r²SCAN+D4 predicts that CaAgAsO4 (Cmcm) has a calculated largest gap near E_F of 1.954 eV and a calculated gap between the highest occupied and lowest unoccupied levels of 1.954 eV.

rev-vdW-DF2 predicts that In2Ga2AlN5 (Cm) has a calculated largest gap near E_F of 0.841 eV and a calculated gap between the highest occupied and lowest unoccupied levels of 0.841 eV.

SOGGA predicts that In replacing Ag (In_Ag) in chalcopyrite AgAlTe2 (1 in 8) has a calculated largest gap near E_F of 0.424 eV and a calculated gap between the highest occupied and lowest unoccupied levels of 0.000 eV. In the lab, undoped AgAlTe2 (chalcopyrite, I-42d) shows a band gap of 2.27 eV (direct).

PBEsol+D3(BJ) predicts that a sheet of AlAsSiS has a calculated largest gap near E_F of 1.736 eV and a calculated gap between the highest occupied and lowest unoccupied levels of 1.736 eV.

DFT-HSE06 predicts that Ag replacing Ga (Ag_Ga) in Ga2Se2Te (I41md) (1 in 12) (remark: doubtful: the cell isn't fully relaxed) has a calculated largest gap near E_F of 1.806 eV, a calculated gap between the highest occupied and lowest unoccupied levels of 0.000 eV, a cell spin magnetic moment of 1 Bohr magnetons and a maximum local spin moment of 0.454 Bohr magnetons.

DFT (LDA) predicts that Cl replacing Se (Cl_Se) in CsPSSe2 (Immm) (1 in 16) has a calculated largest gap near E_F of 0.718 eV and a calculated gap between the highest occupied and lowest unoccupied levels of 0.000 eV.

PBE0 predicts that Sc3InAl2N6 (Pmmm) has a calculated largest gap near E_F of 2.624 eV and a calculated gap between the highest occupied and lowest unoccupied levels of 2.624 eV.

DFT (LDA) gives Zn5S2SeTe2 (Cm) a calculated largest gap near E_F of 0.756 eV and a calculated gap between the highest occupied and lowest unoccupied levels of 0.756 eV.

DFT-HSE06 predicts that Mn replacing Sn (Mn_Sn) in kesterite Cu2ZnSnSe4 (1 in 4) (remark: doubtful: the moment doesn't fit the electron count, so bands are partly filled on this k-mesh) has a calculated largest gap near E_F of 0.429 eV, a calculated gap between the highest occupied and lowest unoccupied levels of 0.000 eV, a cell spin magnetic moment of 3.75 Bohr magnetons and a maximum local spin moment of 4.319 Bohr magnetons. In experiments on undoped Cu2ZnSnSe4 (I-4), the band gap is 1.0 eV.

DFT-HSE06 gives Cr replacing Mg (Cr_Mg) in rock salt MgSe (1 in 16) (remark: doubtful: the run may have ended in a false, metastable or unconverged electronic or spin state) a calculated largest gap near E_F of 1.244 eV and a calculated gap between the highest occupied and lowest unoccupied levels of 0.533 eV. Measurements on undoped MgSe (zinc blende, F-43m) find a band gap of 4.05 eV (300 K).

r²SCAN+rVV10 gives a neutral Mg vacancy (site 3 of 3) in Mg3S2Se (Cc) (48-atom cell) a calculated largest gap near E_F of 3.003 eV and a calculated gap between the highest occupied and lowest unoccupied levels of 0.139 eV.

MVS gives I replacing Te (I_Te) in Y2Se2Te (Immm) (1 in 7) a calculated largest gap near E_F of 2.049 eV and a calculated gap between the highest occupied and lowest unoccupied levels of 0.000 eV.

GW (G₀W₀@r²SCAN) predicts that a neutral Se-site vacancy (V_Se) (site 1 of 4) in Cd3ZnSe4 (Pm) (32-atom cell) has a calculated largest gap near E_F of 2.301 eV and a calculated gap between the highest occupied and lowest unoccupied levels of 2.301 eV.

rMS-RPBEl gives a neutral Sn-site vacancy (V_Sn) in Cs2Sn2O3 (R-3m) (28-atom cell) a calculated largest gap near E_F of 1.915 eV and a calculated gap between the highest occupied and lowest unoccupied levels of 0.000 eV.

PBEsol+U+D3(BJ)-ATM gives Na5NpO6 (C2/m) a calculated largest gap near E_F of 2.704 eV and a calculated gap between the highest occupied and lowest unoccupied levels of 2.704 eV.

DFT-HSE06 predicts that a neutral Rb-site vacancy (V_Rb) in RbPbAs (P63mc) (24-atom cell) has a calculated largest gap near E_F of 0.654 eV and a calculated gap between the highest occupied and lowest unoccupied levels of 0.000 eV.

r²SCAN+rVV10 gives Zn2PN3 (Cmc21) a calculated largest gap near E_F of 3.134 eV and a calculated gap between the highest occupied and lowest unoccupied levels of 3.134 eV. As measured, it has a band gap of 3.7 eV (powder, diffuse reflectance).

mBEEF gives neutral Cu in an interstitial position (Cu_i) in KHO (P21/c) (24-atom cell) a calculated largest gap near E_F of 0.840 eV and a calculated gap between the highest occupied and lowest unoccupied levels of 0.649 eV.

DFT (LDA) gives a neutral Tl interstitial (Tl_i) in LiScTl2F6 (Fm-3m) (40-atom cell) a calculated largest gap near E_F of 2.903 eV and a calculated gap between the highest occupied and lowest unoccupied levels of 0.000 eV.

DD-r²SCANH predicts that Bi replacing Ca (Bi_Ca) (site 1 of 2) in CaMoO4 (C2/m) (1 in 4) has a calculated largest gap near E_F of 3.148 eV, a calculated gap between the highest occupied and lowest unoccupied levels of 3.068 eV, a cell spin magnetic moment of 1 Bohr magnetons and a maximum local spin moment of 0.190 Bohr magnetons. When undoped CaMoO4 (tetragonal scheelite, I41/a) is measured, the band gap is 4.5 eV (single crystal, optical absorption).

r²SCAN+rVV10 predicts that GeBi4Te7 (P-3m1) has a calculated largest gap near E_F of 0.720 eV and a calculated gap between the highest occupied and lowest unoccupied levels of 0.720 eV. Measurements on GeBi4Te7 (P-3m1) find a band gap of 0.17 eV (layered, alternating Bi2Te3 quintuple and GeBi2Te4 septuple layers, PbBi4Te7 type, single crystal, 23 K, ARPES).

HSE06@PBE gives Ge6TeSe5 (Cm) a calculated largest gap near E_F of 0.692 eV and a calculated gap between the highest occupied and lowest unoccupied levels of 0.692 eV.

DFT-HSE06 predicts that P replacing O (P_O) (next to 4 Gd) in Gd2Ti2O7 (Fd-3m) (1 in 28) (remark: doubtful) has a calculated largest gap near E_F of 1.571 eV. Experimentally, undoped Gd2Ti2O7 (cubic pyrochlore, Fd-3m) has a band gap of 3.5 eV.

r²SCAN+D3(BJ)-ATM gives a neutral Te-site vacancy (V_Te) in HgGa2Se3Te (P1) (35-atom cell) a calculated largest gap near E_F of 1.427 eV and a calculated gap between the highest occupied and lowest unoccupied levels of 1.427 eV.

TM predicts that InAl3As3Sb (C2) has a calculated largest gap near E_F of 0.784 eV and a calculated gap between the highest occupied and lowest unoccupied levels of 0.784 eV.

DFT-HSE06 predicts that neutral antisite Al on the In sublattice (Al_In) (site 1 of 2) in Sc4In2AlN7 (Imm2) (28-atom cell) has a calculated largest gap near E_F of 2.367 eV and a calculated gap between the highest occupied and lowest unoccupied levels of 2.367 eV.

DFT-HSE06 predicts that Ra replacing Rb (Ra_Rb) (8-fold site) in Rb2HgGeSe4 (I-4) (1 in 8) has a calculated largest gap near E_F of 1.858 eV and a calculated gap between the highest occupied and lowest unoccupied levels of 0.000 eV.

HISS predicts that Sr replacing Ca (Sr_Ca) in CaGeO3 perovskite (Pnma) (1 in 8) has a calculated largest gap near E_F of 4.854 eV and a calculated gap between the highest occupied and lowest unoccupied levels of 4.854 eV.

DFT-HSE06 predicts that LiCaCl3 (R3c) has a calculated largest gap near E_F of 7.205 eV and a calculated gap between the highest occupied and lowest unoccupied levels of 7.205 eV.

RS-DDH gives Sn5Ge3O8 (Pmm2) a calculated largest gap near E_F of 0.731 eV and a calculated gap between the highest occupied and lowest unoccupied levels of 0.731 eV.

PBEsol+U predicts that hawleyite (CdS) has a calculated largest gap near E_F of 1.018 eV and a calculated gap between the highest occupied and lowest unoccupied levels of 1.018 eV. Experimentally, it has a band gap of 2.5 eV.

DFT (LDA) gives Au replacing Hg (Au_Hg) (site 3 of 3) in MgCd3Hg3S7 (Cm) (16.7% Au) a calculated largest gap near E_F of 0.470 eV and a calculated gap between the highest occupied and lowest unoccupied levels of 0.000 eV.